Computed values

Formula & Space group & System & Theory & Result & measured \\
\hline
BeCd3Te5Zn & R3m & - & PBEsol & computed smallest direct gap 0.856 eV & - \\
ordered Mg0.4Cd0.6S & R-3m & -2% biaxial strain in the (10-10) plane & HSE06 & computed smallest direct gap 2.395 eV & - \\
ordered Cd0.25Hg0.25Zn0.5Se & Cm & +2% uniaxial strain along [100] & HSE06 & computed smallest direct gap 1.231 eV; strain energy 1.884 meV atom⁻¹; uniaxial stress (tension positive) 1.169 GPa & - \\
BrS & Aea2 & at 4 GPa & r2SCAN+rVV10 & computed smallest direct gap 2.054 eV & - \\
Si5Sn & Imm2 & - & PBE0-1/3 & computed smallest direct gap 2.210 eV & - \\
ordered SrSe0.5Te0.5 & P4/nmm & - & HSEsol & computed smallest direct gap 2.415 eV & - \\
ordered ZnGeP1.5Sb0.5 & C2 & - & DD-r2SCANH & computed smallest direct gap 1.374 eV & - \\
ordered PbS0.5Se0.25Te0.25 & I-4m2 & at 1 GPa & HISS & computed smallest direct gap 0.515 eV & - \\
F3HLi4 & Pm-3m & +2.25% shear strain between [110] and [001] & PBEsol & computed smallest direct gap 6.831 eV & - \\
cadmium indium oxide (CdIn2O4) & P-42m & - & HSEsol & computed smallest direct gap 2.057 eV & - \\
Ba2Mg2OSb2 & P6_3/mmc & - & N12-SX & computed smallest direct gap 1.894 eV & - \\
K3O8ScV2 & P-3m1 & - & DSH & computed smallest direct gap 6.988 eV & - \\
Ag2Mo3O16Se3 & C2 & - & HSE06 & computed smallest direct gap 3.658 eV & - \\
SrCdS2O8 & R-3 & - & HSE06 & computed smallest direct gap 6.686 eV & - \\
InLuS2 & R3m & - & HSE06 & computed smallest direct gap 2.563 eV & - \\
CsAg2RhCl6 & R-3 & - & PBEsol & computed smallest direct gap 1.597 eV & - \\
SiSe2 & P-3m1 & - & HSE06+D3(BJ) & computed smallest direct gap 1.923 eV & - \\
Cl5Fr2Li3 & C2/m & - & PBEsol & computed smallest direct gap 4.786 eV & - \\
Li2TlGaTe4 & I-4 & - & r2SCAN0 & computed smallest direct gap 2.525 eV & - \\
ordered In0.2Ga0.2Al0.6N & Imm2 & - & HSE06 & computed smallest direct gap 3.214 eV & - \\
Hg3Zn2STe4 & Cm & - & GW (G₀W₀@r2SCAN) & computed smallest direct gap 0.587 eV & - \\
F7K3Zn2 & I4/mmm & +0.8% biaxial strain in the (100) plane & r2SCAN50 & computed smallest direct gap 12.03 eV & - \\
OS7Si4 & P1 & - & HSEsol & computed smallest direct gap 3.990 eV & - \\
Cd2SnO4 & Pbam & +0.75% uniaxial strain along [001] & GW (G₀W₀@HSE06) & computed smallest direct gap 2.184 eV & - \\
O4Sn2Ti & P-3m1 & - & optB86b-vdW & computed smallest direct gap 2.160 eV & O4Sn2Ti (P42/mbc): optical gap = 1.5 eV (roughly, the onset of the photovoltage, at an unstated temperature, by surface photovoltage spectroscopy, on a powder) \\
AsGaGe & R-3m & - & HSE06 & computed smallest direct gap 0.716 eV & - \\
GeLi2PbS4 & I-42m & - & mBJ & computed smallest direct gap 3.066 eV & - \\
1:2 ordered perovskite barium calcium tantalate & - & - & DSH & computed smallest direct gap 6.312 eV & - \\
ordered Hg0.5Zn0.5Se & I-42d & at 4.5 GPa & HSE06 & computed smallest direct gap 1.127 eV & - \\
gallium monosulfide (GaS) & R-3m & -1.5% uniaxial strain along [0001] & evGW@r2SCAN & computed smallest direct gap 3.152 eV & GaS (3-layer polytype, R-3m): band gap = 2.55 eV (film, room-temperature photoluminescence) \\
Ag2MgS4Si & I-4 & - & AK13 & computed smallest direct gap 3.521 eV & - \\
Al5As4In2P3 & R3m & -4.5% uniaxial strain along [0001] & LDA & computed smallest direct gap 1.251 eV & - \\